Computed values

Task: estimate the PET-MAD-S 1.6 (machine-learned potential) result for Y6IrTeSe (P-62c) (remark: without LO-TO splitting).
Answer: highest-frequency Γ mode without LO–TO splitting 187 1/cm

Task: estimate the HSE06+D3(BJ) result for C22H14N2 (P2_1/c) (6 GPa) (remark: without LO-TO splitting).
Answer: highest-frequency Γ mode without LO–TO splitting 3592 1/cm

Task: estimate the SOGGA11 result for Ru2Co11NiZn2 (I4/mmm).
Answer: N(E) within ~0.4 eV of EF 1.649 states/eV per atom, spin polarisation near the Fermi level -22.09 % and maximum site-projected spin moment 1.323 Bohr magnetons

Q: What does PBEsol+DMFT give for Rb3CrO4 (I-42m) (on the lattice of K3CrO4)?
A: The highest long-lived on-site d-electron moment in the paramagnetic (PM) phase is 0.958 Bohr magnetons, the instantaneous d-shell moment (maximum over sites) is 1.775 Bohr magnetons and the quasiparticle mass renormalization is 2.489.

Task: estimate the DFT (r2SCAN) result for MgZn2Te3 (P-3m1).
Answer: theoretical density 6.082 g/cm³, average nearest-neighbor distance ⟨dNN⟩ 2.894 angstrom, a 4.098 angstrom, c 20.20 angstrom and average Te-site bond length (6 nearest neighbors) 2.904 angstrom

Q: What does DFT (r2SCAN) give for CrRh5 (P4/mmm) (uniaxially strained by -1.2% along [100])?
A: The N(E) within ~0.2 eV of EF is 1.081 states/eV per atom, the energy relative to the unstrained structure is 2.832 meV per atom and the uniaxial stress (tension positive) is -5.625 GPa.

Task: estimate the DFT (PBEsol) result for Mg2CrTaN4 (P2/m).
Answer: a 5.150 angstrom, unit-cell parameter b 3.022 angstrom, c 5.325 angstrom, theoretical density 7.146 g/cm³, average nearest-neighbor distance ⟨dNN⟩ 2.108 angstrom and conventional-cell β 108.8 deg

Q: What does OFR2 give for Ga6AlAsSb6 (R3m) (at 1 GPa)?
A: The N(E) within ~0.4 eV of EF is 0.052 states/eV per atom.

Q: What does PET-MAD-S 1.6 (machine-learned potential) give for RaO (P6_3/mmc)?
A: The V/N is 23 Å3/atom.

Task: estimate the PET-MAD-S 1.6 (machine-learned potential) result for Cu3AsSe4 (Pc).
Answer: bulk modulus K 43 GPa

Q: What does DFT (PBEsol) give for NbCr3C4 (Pm-3m) (under biaxial strain of -3% in the (001) plane, other dimensions fixed)?
A: The net spin moment is 0.2 Bohr magnetons per atom.

Task: estimate the hybrid DFT (HSE06) result for LaMnGe (Pmmn) (up-down-up-down spin configuration).
Answer: calculated energy band gap 0.0 eV

Task: estimate the DFT (r2SCAN) result for ordered Ga0.2Al0.8N (I4/m) (uniaxially strained by -4.5% along [100], zero transverse strain).
Answer: effective mass of electrons 0.43 m0

Q: What does B1WC give for Al3B2P5 (I-4m2)?
A: The calculated energy band gap is 1.4 eV.

Q: What does PBEsol+SOC give for CsK2Cr3Te6 (C2/m) (collinear AFM, moments changing sign from one (100) plane to the next) (remark: doubtful: it includes the strain energy of another functional's geometry)?
A: The ΔE vs. ferromagnetic start is 85.20 meV per Cr atom.

Q: What does PBEsol+SOC give for YFeB (P4/nmm) (biaxially strained by +3% in the (001) plane)?
A: The calculated energy band gap is 0.0 eV.

Q: What does DFT (r2SCAN) give for Ca3Ga3Sn2VO14 (P321) (remark: doubtful)?
A: The 589 nm extinction coefficient is 0.075.

Task: estimate the PET-OMat-S (machine-learned potential) result for K3In2Br5 (I4/mmm).
Answer: V/N 38 Å3/atom

Q: What does DFT (PBEsol) give for Re5Ni (P4/mmm)?
A: The formation enthalpy is 0.1 eV per atom.

Q: What does DFT (r2SCAN) give for Y2Fe2In (Cmmm) (biaxially strained by -0.8% in the (010) plane)?
A: The V/N is 21 Å3/atom.

Q: What does DFT (r2SCAN) give for ordered Zr2Te2.5S0.5 (C2/m)?
A: The V/N is 27 Å3/atom.

Q: What does DFT (r2SCAN) give for Pd8InSn2 (C2/m) (remark: without LO-TO splitting)?
A: The highest-frequency Γ mode without LO–TO splitting is 207 1/cm.

Task: estimate the hybrid DFT (HSE06) result for MgAg2Sn (P4/mmm) (remark: doubtful).
Answer: mean Fermi velocity ⟨vF⟩ 11.76 10⁵ m/s

Q: What does PBEsol+DMFT give for Ru6CoAl (Pm-3)?
A: The calculated energy band gap is 0.0 eV.

Q: What does DFT (r2SCAN) give for ZnGeTe2 (P4/mmm)?
A: The V/N is 25 Å3/atom.

Task: estimate the hybrid DFT (HSE06) result for Y2ScIrAl3Sn2 (Amm2) (lattice fixed to that of Y2ScIrGa3Sn2).
Answer: calculated energy band gap 0.0 eV

Q: What does optB88-vdW give for Sn3Bi4 (P-43m) (2 GPa)?
A: The N(E) within ~0.2 eV of EF is 0.180 states/eV per atom.

Task: estimate the DFT (PBEsol) result for WRu8 (I4/mmm) (+1.5% [001]/[110] shear strain).
Answer: calculated energy band gap 0.0 eV

Task: estimate the DFT (PBEsol) result for Na3PSe4 (Pmn2_1) (remark: without LO-TO splitting).
Answer: highest-frequency Γ mode without LO–TO splitting 440 1/cm

Q: What does DFT (r2SCAN) give for CoAg2AuIn2 (P3m1)?
A: The V/N is 18 Å3/atom.

Q: What does DFT (PBEsol) give for Li3TaO4 (Pmn2_1)?
A: The V/N is 11 Å3/atom.
Measurements on Li3TaO4 (C2/c) find a volume of 9.43 Å³/atom (293 K, diffraction).

Task: estimate the hybrid DFT (HSE06) result for Cs2ThCl6 (Fm-3m).
Answer: formation enthalpy -2.3 eV per atom
Measurements on Cs2ThCl6 (P-3m1) find a formation enthalpy of -2128 kJ/mol, or -2.451 eV/atom (298 K, solution calorimetry in hydrochloric acid).